{"compound": "CoNi2Pt", "space_group": "P4/mmm", "method": "r2SCAN", "magnetic moment per atom [Bohr magnetons per atom]": 1.01}
{"compound": "silicon dicarbodiimide", "space_group": "P4̄n2", "method": "rev-vdW-DF2", "enthalpy of formation [eV per atom]": -0.17}
{"compound": "LaLu(BO₃)₂ (100)", "space_group": "P2₁/m", "method": "r2SCAN", "remark": "perhaps lowered by a distortion", "surface formation energy [J/m2]": 0.75}
{"compound": "LaP", "space_group": "P63/mmc", "method": "HSEsol", "magnetic moment per atom [Bohr magnetons per atom]": 0.00}
{"compound": "NbSe5", "space_group": "Cmcm", "method": "vdW-DF3-opt2", "magnetic moment per atom [Bohr magnetons per atom]": 0.00}
{"compound": "LiCu₂O₃", "space_group": "Immm", "method": "r2SCAN+U+rVV10", "enthalpy of formation [eV per atom]": -1.08}
{"compound": "NiGe₂O₆", "space_group": "P4₂/mnm", "method": "r2SCAN, Reuss's bound at 300 K", "r2SCAN-calculated K_Reuss at room temperature [GPa]": 234.5}
{"compound": "Re₂AgB₃", "space_group": "P3̄m1", "method": "Meep, on r2SCAN+rVV10", "dense L/S contrast of the mask [%]": 95.9, "mask-induced best-focus difference between two pitches [nm]": 6.0}
{"compound": "ZnSb2Te", "space_group": "R3m", "method": "HSE06", "V/N [Å3/atom]": 31.7}
{"compound": "Mg₄VO₅", "space_group": "I4/m", "system": "temperature: 300", "method": "r2SCAN+U", "remark": "without scattering by spins", "maximum directional κ_L at room temperature from the r2SCAN+U phonon Boltzmann transport equation [W/mK]": 33.99, "average κ_L at room temperature without isotope scattering (r2SCAN+U, phonon BTE) [W/mK]": 35.03, "lattice thermal conductivity along the a axis at room temperature from the Boltzmann transport equation with r2SCAN+U [W/mK]": 32.97, "lattice contribution to the thermal conductivity along b at room temperature (Peierls–Boltzmann equation, r2SCAN with a Hubbard U correction) [W/mK]": 32.97, "c-axis lattice thermal conductivity at room temperature from the Boltzmann transport equation with r2SCAN+U [W/mK]": 33.99}
{"compound": "Pd₃Pt₅Se₈", "space_group": "Pmmm", "method": "Boltzmann equation in r2SCAN", "remark": "without scattering by electrons", "r2SCAN Boltzmann-transport lattice thermal conductivity anisotropy (highest/lowest direction) at room temperature": 1.53, "smallest principal value of the lattice thermal conductivity tensor at room temperature from the Boltzmann transport equation with r²SCAN [W/mK]": 16.08, "BTE-calculated mean phonon thermal conductivity κ_ph at room temperature using the r²SCAN functional [W/mK]": 19.88, "mean phonon thermal conductivity κ_ph at room temperature and 50 nm grain size calculated with the r2SCAN functional [W/mK]": 7.4}
{"compound": "NaLiBaGaAlO2N2", "space_group": "P2/m", "method": "r2SCAN", "incompressibility [GPa]": 100}
{"compound": "Na₂ScIn₃Te₆", "space_group": "P3̄m1", "method": "r2SCAN+rVV10", "shear modulus G [GPa]": 20, "modulus of elasticity in tension [GPa]": 52}
{"compound": "Ra₂BaNb₂O₈ (100)", "space_group": "C2/c", "method": "r2SCAN", "surface formation energy [J/m2]": 0.54}
{"compound": "Hf₂IrAl₃ (201̄)", "space_group": "P2₁/m", "method": "r2SCAN", "surface formation energy [J/m2]": 1.84}
{"compound": "LiGaSb2", "space_group": "Pca21", "method": "r2SCAN+rVV10", "remark": "without spin-orbit coupling", "computed E_gap [eV]": 0.00}
{"compound": "Rb3NaLuTaO6", "space_group": "C2", "method": "r2SCANh", "static ε_r": 12.8}
{"compound": "NiPtS₂Br₂", "space_group": "P3̄m1", "method": "HSE06", "computed E_gap [eV]": 2.34}
{"compound": "YZr₃N₄", "space_group": "Pm3̄m", "method": "r2SCAN", "incompressibility [GPa]": 238}
{"compound": "Rb₂CuAl₃Te₆", "space_group": "C2/c", "method": "r2SCANh", "V/N [Å3/atom]": 34.3}
{"compound": "fluorite-type cobalt disilicide", "method": "revTPSS", "V/N [Å3/atom]": 12.4, "expt.": "volume 12.87 Å³/atom (diffraction)"}
{"compound": "SrCo2Al9", "space_group": "Cmc21", "method": "r2SCAN", "r2SCAN plasma frequency [eV]": 2.23, "electrical resistivity of a square nanowire 8 nm wide at room temperature (r2SCAN) [μΩ cm]": 123.8, "r2SCAN electron-phonon resistivity at 77 K in the Ziman approximation [μΩ cm]": 13.06, "Drude mean free time of electrons at room temperature from the r2SCAN functional [fs]": 9.5, "temperature coefficient of the phonon-limited resistivity at room temperature in r2SCAN [% per K]": 0.381, "resistivity ratio of the least conductive to the most conductive direction at the r2SCAN level": 1.28}
{"compound": "Sc7Ti4N12", "space_group": "C2/m", "system": "double counting: following, bands: r2scan, kelvin: 600, wavelength: 5000", "method": "r2SCAN+DMFT at 600 K with no U on the anions", "band gap in the paramagnetic state (DMFT optics) [eV]": 0.0, "DMFT reflectance at 5000 nm [%]": 93, "DMFT absorption coefficient at 5000 nm [per μm]": 28.7, "DMFT optical spectral weight below 0.5 eV relative to band theory [%]": 102, "share of incident solar energy absorbed by a flat surface in DMFT [%]": 70, "light transmittance τ_v (metal film, thickness 10 nm, DMFT) [%]": 55}
{"compound": "CsSbP2S6", "space_group": "P3", "method": "an independent-particle absorption spectrum (r2SCAN+rVV10, shifted to HSE06's gap)", "zero-frequency birefringence at the independent-particle level": 0.253, "polarization-dependent absorption edge shift [eV]": 0.00, "long-wavelength refractive index (IPA)": 2.36, "ε_∞ (IPA)": 5.55, "computed offset of the absorption edge above E_g [eV]": 0.45}